DFT results

crystal  space group  system  measured  functional  remark  result
Ba3Al2GeSi  C2/m, no. 12  -  -  r²SCAN  -  density of states within about 0.4 eV of the Fermi level 0.416 states/eV per atom; energy relative to the Imm2 order -0.235 meV/atom
Ge2Si11C  Imm2, no. 44  -  -  PBEsol  -  density of states within about 0.4 eV of the Fermi level 0.078 states/eV per atom
TlGaAl3O8  Cm, no. 8  -  -  PBEsol  doubtful: the average over energy may be far from the value at the Fermi level itself, and can even change the other way  density of states within about 0.4 eV of the Fermi level 0.427 states/eV per atom
Nb2WVSe8  Cmmm  -  -  HSE06  -  density of states within about 0.4 eV of the Fermi level 0.399 states/eV per atom; spin polarisation near the Fermi level -11.42 %; largest spin moment on one atom 2.243 μB
Ti12CO3N2  Cmm2, no. 35  at a pressure of 7.5 GPa  -  r2SCAN+rVV10  -  density of states within about 0.4 eV of the Fermi level 0.488 states/eV per atom
Ru2Ir9Co  P4/mmm, no. 123  (001)-plane biaxial strain: -2.4%  -  MS1  -  density of states within about 0.4 eV of the Fermi level 0.849 states/eV per atom; spin polarisation near the Fermi level 2.43 %
Co3Pt4Cu5  P3m1, no. 156  uniaxial strain ε = -1.5% along [11-20]  -  r²SCAN  -  density of states within about 0.4 eV of the Fermi level 0.639 states/eV per atom; spin polarisation near the Fermi level -30.06 %; largest spin moment on one atom 2.097 μB; energy relative to the unstrained cell 2.736 meV/atom; uniaxial stress, positive in tension -4.714 GPa
CaNi2Pd2Al6  Amm2  on the lattice of CaNi2Pd2Ga6  -  r2SCAN+rVV10  -  density of states within about 0.4 eV of the Fermi level 0.368 states/eV per atom
PdPtB  Pmn21, no. 31  -  -  r2SCAN+rVV10  -  density of states within about 0.4 eV of the Fermi level 0.250 states/eV per atom
ZrW3O8  Cm, no. 8  -  -  r²SCAN  -  density of states within about 0.4 eV of the Fermi level 0.342 states/eV per atom
Mo3Co4Ni5  P4/mmm, no. 123  uniaxial strain ε = -0.75% along [110]  -  r²SCAN  -  density of states within about 0.4 eV of the Fermi level 1.264 states/eV per atom; energy relative to the unstrained cell 0.593 meV/atom; uniaxial stress, positive in tension -2.213 GPa
ordered Hf0.5Ti0.5ZrO  P1, no. 1  at a pressure of 6 GPa  -  HSE06  -  density of states within about 0.4 eV of the Fermi level 0.239 states/eV per atom
Ni6CoSi7  P4/mmm, no. 123  (100)-plane biaxial strain: -1.5%  -  r²SCAN  -  density of states within about 0.4 eV of the Fermi level 0.328 states/eV per atom; mean in-plane stress, positive in tension -0.366 GPa
HfGa2-type TiAl2  -  (001)-plane biaxial strain: +1.5%  -  rMS-RPBEl  -  density of states within about 0.4 eV of the Fermi level 0.439 states/eV per atom
Hf2TiO5  Cmc21  at 6 GPa  -  PBEsol  doubtful: it relaxed to a cell whose proportions differ from the given one's by over 8%  density of states within about 0.4 eV of the Fermi level 0.394 states/eV per atom; spin polarisation near the Fermi level 12.16 %; largest spin moment on one atom 0.350 μB
ordered W0.5Mo0.5P1.25As0.75  Cm, no. 8  at a pressure of 3 GPa  -  optB88-vdW  -  density of states within about 0.4 eV of the Fermi level 0.217 states/eV per atom
Sc2GeTe  P63/mmc, no. 194  -  -  HSE06  -  density of states within about 0.4 eV of the Fermi level 0.135 states/eV per atom
CrN  I4/mmm, no. 139  uniaxial strain ε = -3% along [100]  unstrained CrN (NaCl type): ordered moment = 2.4 μB (for Cr, low temperature, neutron diffraction)  TASK  -  density of states within about 0.4 eV of the Fermi level 0.287 states/eV per atom; largest spin moment on one atom 2.762 μB
Hf2TiVO8  Pmm2, no. 25  uniaxial strain ε = -0.8% along [010]  -  PBEsol  -  density of states within about 0.4 eV of the Fermi level 0.247 states/eV per atom; spin polarisation near the Fermi level 84.40 %; largest spin moment on one atom 0.928 μB; energy relative to the unstrained cell 0.649 meV/atom; uniaxial stress, positive in tension -1.945 GPa
UCo2Si2  Fmmm, no. 69  (001)-plane biaxial strain: +3%  -  optB86b-vdW+SOC  -  density of states within about 0.4 eV of the Fermi level 1.619 states/eV per atom; largest spin moment on one atom 1.205 μB; largest orbital moment on one atom, in size 1.637 μB
CoPt3Fe12  P4/mmm, no. 123  -  -  TM  -  density of states within about 0.4 eV of the Fermi level 0.700 states/eV per atom; spin polarisation near the Fermi level -44.43 %; largest spin moment on one atom 2.857 μB
La4SiSbTe2  Imma  -  -  PBEsol  -  density of states within about 0.4 eV of the Fermi level 0.405 states/eV per atom
AlGaB4  Fddd  -  -  PBEsol  -  density of states within about 0.4 eV of the Fermi level 0.139 states/eV per atom; energy relative to the Immm order 2.744 meV/atom
Ag2SnBiTe4  P2/m, no. 10  -  -  r²SCAN  -  density of states within about 0.4 eV of the Fermi level 0.268 states/eV per atom
SrPtGa  P213, no. 198  -  -  vdW-DF-cx  -  density of states within about 0.4 eV of the Fermi level 0.491 states/eV per atom
Cu5Co7  P3m1, no. 156  -  -  LDA  -  density of states within about 0.4 eV of the Fermi level 0.960 states/eV per atom; spin polarisation near the Fermi level -45.54 %; largest spin moment on one atom 1.540 μB
YRu4Si6  I-42m  -4.5% uniaxial strain along [110]  -  HSE12  -  density of states within about 0.4 eV of the Fermi level 0.262 states/eV per atom
ordered NiMo0.75W0.25Se4  C2, no. 5  -  -  r²SCAN  -  density of states within about 0.4 eV of the Fermi level 0.591 states/eV per atom
ordered Ir2Si0.5Ge0.5  Pmn21, no. 31  -  -  PBEsol  -  density of states within about 0.4 eV of the Fermi level 0.517 states/eV per atom
NbMoWReSe8  Pmm2  +0.75% biaxial strain in the (010) plane  -  r²SCAN  -  density of states within about 0.4 eV of the Fermi level 0.391 states/eV per atom
Ba2YFe3O8  P4/mmm, no. 123  (100)-plane biaxial strain: -0.75%  unstrained Ba2YFe3O8 (P4/mmm): ordered moment = 3.49 μB (for Fe, 295 K, neutron powder diffraction)  r²SCAN  -  density of states within about 0.4 eV of the Fermi level 0.181 states/eV per atom; spin polarisation near the Fermi level -49.81 %; largest spin moment on one atom 4.035 μB; energy relative to the unstrained cell 0.347 meV/atom; mean in-plane stress, positive in tension -1.373 GPa
Lu3O8  P-62m, no. 189  at the lattice parameters of U3O8  -  TASK  -  density of states within about 0.4 eV of the Fermi level 1.636 states/eV per atom